Calculated properties

Within r²SCAN, β-Ge3N4 (0001) (film 4.6 angstroms in thickness) is found to have an ionization energy of 6.3 eV.

Within GGA-PBEsol, Cd substituting for Re in ReFe3 (space group P63/mmc) (25% Cd) is found to have a lattice parameter a of 5.080 Å, a lattice constant c of 4.058 Å, a mean distance between the dopant and its 12 nearest neighbours of 2.576 Å and a ΔV/V (per-atom volumes) of 3.510 %.

Within GGA-PBEsol, Cs3KF4 (space group Pm-3m) is found to have a V/N of 25 Å^3/atom.

Within WC, Pt3Cu (110) (space group Pmmm) (film 6.8 angstroms in thickness) is found to have an average DOS within approximately ±0.2 eV of the Fermi level of 1.609 states/eV per atom.

In2AlGaP3As (space group Amm2) was studied in r²SCAN, where its orientationally averaged effective hole mass (harmonic average) equals 0.217 m₀, its frequency of the highest optical mode at Γ in the computed cell equals 407.6 1/cm and its mixing energy relative to In2Ga2P3As and In2Al2P3As in the Amm2 structure equals 4.674 meV/atom.

Within r²SCAN, BaCaHfZrO6 (space group I-4) is found to have a ρ of 6.533 g/cm^3, an average nearest-neighbor distance ⟨dNN⟩ of 2.187 Å, a lattice parameter a of 5.752 Å, a lattice constant c of 8.344 Å, an average bond length from Zr to its 6 closest atoms of 2.101 Å and an average bond length from Hf to its 6 closest atoms of 2.077 Å.

AlH3 (010) (space group Pnnm) (film 11.0 angstroms in thickness) was studied in GGA-PBE, where its calculated band gap Eg equals 2.9 eV. Measurements on bulk AlH3 (R-3c) find an optical gap of 3.72 eV (powder, UV-vis diffuse reflectance absorption edge).

Within r²SCAN+D3(BJ), a sheet of W2Se3Te (space group C2/m) (2-layer) is found to have an orientationally averaged effective hole mass (harmonic average) of 0.423 m₀.

Within PBE0@PBE, Ga2PAs (space group P3m1) is found to have a calculated band gap Eg of 2.3 eV. Experiment gives GaP0.5As0.5 (alloy, F-43m) a band gap of 2.05 eV.

Al4P2AsSb (11-20) (space group R3m) (film 10.0 angstroms in thickness) was studied in r²SCAN+rVV10, where its conduction band minimum below the vacuum level equals 4.5 eV.

Os (10-11) (space group P63/mmc) (film 12.5 angstroms in thickness) was studied in GGA-PBEsol (remark: doubtful: it includes the strain energy of another functional's geometry), where its surface energy σ equals 3.9 J m⁻².

Within RPBE, a neutral C vacancy (next to 4 C) in GeC7 (space group P-43m) (32-atom cell, Ge-rich) (remark: doubtful: it includes the strain energy of another functional's geometry) is found to have a ΔEf of 3.0 eV.

Within HSE06, NaI (110) (space group Fm-3m) (film 4.5 angstroms in thickness) is found to have a conduction band minimum below the vacuum level of 2.1 eV. Experimentally, NaI (Fm-3m) has an electron affinity of 1.5 eV.

Within rev-vdW-DF2, WS2 (space group P63/mmc) is found to have a V/N of 18 Å^3/atom. As measured, it has a volume of 17.68 Å³/atom (diffraction).

Au substituting for Cu in CuZnS2 (space group P3m1) (under +2% of biaxial strain in the (0001) plane, 1 in 9) was studied in GGA-PBEsol, where its lattice parameter a equals 3.741 Å, its lattice constant c equals 6.136 Å, its mean distance between the dopant and its 4 nearest neighbours equals 2.416 Å and its ΔV/V (per-atom volumes) equals 0.781 %.

Within r²SCAN, LaAu2 (10-11) (space group P6/mmm) (film 13.5 angstroms in thickness) is found to have an average DOS within approximately ±0.2 eV of the Fermi level of 0.791 states/eV per atom.